DFT results

| compound | symmetry | system | expt. | method | remark | result |
|---|---|---|---|---|---|---|
| hexagonal ScBN2 | P-6m2 | - | - | HSE | doubtful: the k-points may have missed a band edge, or a crossing of bands | computed direct gap Eg,dir 0.198 eV |
| tetragonal Fe3Co2Pd | P4/mmm | - | - | PET-OMat-S (machine-learned potential) | - | Hill shear modulus 68.65 GPa; isotropic Young's modulus in the Voigt–Reuss–Hill (VRH) scheme 181.9 GPa; elastic stiffness constant C11 231.9 GPa; elastic stiffness constant C12 126.8 GPa; elastic stiffness constant C13 152.3 GPa; elastic stiffness constant C33 239.0 GPa |
| orthorhombic SnTi3O8 | Cmmm | - | - | SevenNet-l3i5 (machine-learned potential) | - | volume 11.2 Å3/atom |
| tetragonal ZrSiS | P4/nmm | - | volume 16.95 Å³/atom (diffraction) | GGA-PBEsol | - | volume 16.6 Å3/atom |
| orthorhombic KIn2Cl3 | Immm | - | - | LDA | - | volume 29.2 Å3/atom |
| MnHg2Ga2 | Fmmm | -1.2% biaxial strain in the (001) plane | - | GGA-PBEsol | not the ground state | longest Hg–X distance (X = first-shell neighbor) 2.915 Å; strain component in the direction normal to (001) 0.748 % |
| monoclinic ZrTi6PtSi8 | Pm | uniaxial [001] strain of +1.5% | - | r²SCAN | - | a 5.004 Å; b 3.663 Å; c 13.31 Å; calculated density 5.432 g/cm³; mean nearest-neighbor separation 2.486 Å; smallest first-neighbour distance of silicon 2.396 Å |
| hexagonal ordered GaSe0.5S0.5 | P-6m2 | - | - | SevenNet-l3i5+D3(BJ) (machine-learned potential) | - | volume 22.9 Å3/atom |
| rock-salt ZrN | Fm-3m | - | volume 11.99 Å³/atom (diffraction) | GGA-PBE | - | volume 12.2 Å3/atom |
| alpha-BiB3O6 | C2 | uniaxial strain ∥ [001]: -2.4%, transverse dimensions constant | unstrained BiB3O6 (C2): highest zone-centre phonon 1484 cm⁻¹ (single crystal, 300 K, polarized infrared reflectivity) | GGA-PBEsol | without LO-TO splitting | top zone-centre optical mode 1477 cm^-1 |
| hexagonal WSeTe | P-6m2 | - | - | SevenNet-l3i5 (machine-learned potential) | doubtful: it includes the strain energy of another functional's geometry | ΔEf -0.28 eV atom⁻¹ |
| thiospinel CuTi2S4 | - | (001) biaxial strain, ε = +2% | - | GGA-PBE | doubtful | density of states within about 0.4 eV of the Fermi energy 0.489 states/eV per atom |
| wurtzite CdTe | P63mc | started as Cmc21 | CdTe (F-43m): volume 34.01 Å³/atom (diffraction) | LDA | - | volume 33.1 Å3/atom |
| Ti3AlN | Pm-3m | -0.75% biaxial strain in the (001) plane | - | HSE03 | - | computed bandgap energy 0.00 eV |
| cubic YB6 | Pm-3m | (111) biaxial strain, ε = +0.75% | - | GGA-PBEsol | - | density of states within about 0.2 eV of the Fermi energy 0.121 states/eV per atom; total energy per atom referenced to zero strain 0.442 meV per atom; mean in-plane normal stress in the tension-positive convention 1.244 GPa |
| Ti2CoNi3Si6 | Amm2 | - | - | GGA-PBE | - | computed bandgap energy 0.00 eV |